vaterite LuBO$_{3}$ [C2/c] by PBE0 -> volume 10 Å³/atom; vs experiment: LuBO3 (R-3c): volume 11.31 Å³/atom (diffraction)
SmSI [P21/c] by DFT-PBE -> volume 30 Å³/atom; vs experiment: SmSI (R-3m): volume 32.46 Å³/atom (diffraction)
tetragonal Li$_{4}$SnTeI$_{4}$ [P4/nmm], nonmagnetic calculation by r2SCAN+rVV10 -> volume 28 Å³/atom
UTc3C [Pm-3m] by DFT-r2SCAN -> volume 14 Å³/atom
orthorhombic lithium copper tantalum selenide (LiCu$_{2}$TaSe$_{4}$) [Pma2] by DFT-PBE -> volume 25 Å³/atom
monoclinic Lu$_{3}$O$_{3}$(BO$_{3}$) [C2/m] by r2SCAN+rVV10 -> volume 12 Å³/atom
MgAgAs [F-43m] by HSEsol -> volume 20 Å³/atom; vs experiment: volume 20.25 Å³/atom (diffraction)
Li2GeO3 [C2/m] by r2SCAN0 -> volume 8 Å³/atom; vs experiment: Li2GeO3 (Cmc21): volume 10.66 Å³/atom (diffraction)
Sr2CaWO6 [Imm2] by DFT-r2SCAN -> volume 14 Å³/atom; vs experiment: Sr2CaWO6 (P21/c): volume 13.84 Å³/atom (293 K, diffraction)
cubic intermetallic MgCu$_{4}$In [F-43m] by DFT-PBE -> volume 15 Å³/atom
hexagonal bismuth titanium sulfide (BiTi$_{6}$S$_{8}$) [P-6] by DFT-r2SCAN -> volume 18 Å³/atom
KFeCl3 [Pnma] by r2SCAN+U+rVV10 -> volume 23 Å³/atom; vs experiment: volume 23.71 Å³/atom (diffraction)